First-principles data

At the DFT-PBE level, a (0001) slab of A-type La2O3 (12.4-Å-thick slab) shows a surface energy per unit area of 0.6 J/m2. According to DFT-PBE, a (110) slab of Co2Cu (I4/mmm) (5.4-Å-thick slab) has a N(E) within ~0.2 eV of E_F of 0.923 states/eV per atom, a spin polarization around the Fermi energy of -64.87 % and a maximum atom-resolved spin moment of 1.847 μ_B. Experimentally, BN (cubic) has a static permittivity of 7.1 (polycrystal, 298 K, hot-pressed compact of crystallites, infrared reflectivity oscillator analysis). At the DFT-r2SCAN level, w-BN shows an ε_s of 7. At the DFT-PBEsol level, GeSi2 (P3m1) shows a lattice parameter a of 3.895 Å and a length of lattice vector c of 9.515 Å. According to DFT (LDA), a Cl-on-S substitution (Cl_S) (site 1 of 3) in NbSnS3Se (P3m1) (dopant: Cl, 8.33%) (remark: doubtful) has a N(E) within ~0.4 eV of E_F of 0.367 states/eV per atom. Measurements on BaFe2S3 (Cmcm) find a volume of 21.70 Å³/atom (diffraction). At the MACE-MPA-0 (machine-learned potential) level, BaFe2S3 (Cmcm) shows a volume per atom of 20 A^3/atom. According to PBE+D3, a sheet of Janus SnSSe (P3m1) (2 ML) has an average electron effective mass of 0.35 m_0. In the lab, PdTe2 (P-3m1) shows a formation enthalpy of -75.75 kJ/mol (298.15 K, solution calorimetry). At the DFT-PBE level, PdTe2 (Pa-3) (remark: doubtful: it includes the strain energy of another functional's geometry) shows a heat of formation of -0.2 eV per atom. According to DFT (LDA), a sheet of SnSb2Te4 (R-3m) (2 ML) has a cleaving energy of 0.3 J/m2. At the HSE06@PBE level, a neutral Te vacancy (V_Te) (site 2 of 6) in Bi3SbTe6 (P1) (30-atom supercell) shows a calculated width of the largest electronic gap close to E_F of 0.612 eV and a calculated highest occupied to lowest unoccupied eigenvalue gap of 0.612 eV. At the DFT-PBE level, a (11-20) film of TaN (thickness of about 7 Å, with substitution of the outermost Ta by V) shows an E_vac − E_F of 3.7 eV. According to DFT-r2SCAN, Heusler LiIrGa2 has a N(E) within ~0.2 eV of E_F of 0.358 states/eV per atom and a ⟨v_F⟩ of 8.729 10⁵ m/s. According to PBE0@PBE, a neutral S vacancy (V_S) in Hf2N2S (Immm) (25-atom supercell) has a calculated highest occupied to lowest unoccupied eigenvalue gap of 1.798 eV. According to DFT-PBEsol, a neutral Li vacancy (V_Li) (site 2 of 2) in Li3BS3 (Pnma) (28-atom supercell, referenced to the pure elements) has an E_form of 3.5 eV. According to HSE06@PBE, a (101) film of HfO2 (thickness of about 9 Å, with substitution of the outermost O by S) has an IP of 7.7 eV. According to MACE-MPA-0+D3(BJ) (machine-learned potential), a (11-20) slab of Li2TaNbO6 (R-3) (5.2-Å-thick slab) has a surface energy per unit area of 1.0 J/m2.